Mn3AgN (space group P-4m2) was studied in PBE, where its mean atomic volume equals 12.5 Å^3/atom. As measured, Mn3AgN (Pm-3m) has a volume of 12.99 Å³/atom (diffraction). elemental ruthenium was studied in PBE, where its mean atomic volume equals 13.7 Å^3/atom. In the lab, it shows a volume of 13.57 Å³/atom (diffraction). CoW (space group Pmma) was studied in PBEsol, where its mean atomic volume equals 12.7 Å^3/atom. InScO3 (space group Pm-3m) was studied in revTPSS, where its mean atomic volume equals 13.2 Å^3/atom. L10 PtZn (space group P4/mmm) was studied in PBEsol, where its mean atomic volume equals 14.0 Å^3/atom. Measurements on it find a volume of 14.40 Å³/atom (diffraction). nordenskiöldine (CaB2SnO6) was studied in CHGNet 0.3.0 (machine-learned potential), where its mean atomic volume equals 11.4 Å^3/atom. Experiment gives it a volume of 10.96 Å³/atom (diffraction). Within PBEsol, GeSiO4 (space group P-42_1m) (under uniaxial strain of +1% in the [001] direction) is found to have a mean atomic volume of 8.6 Å^3/atom. Mn5Co4Pt (space group P4/mmm) was studied in PBEsol, where its mean atomic volume equals 11.8 Å^3/atom.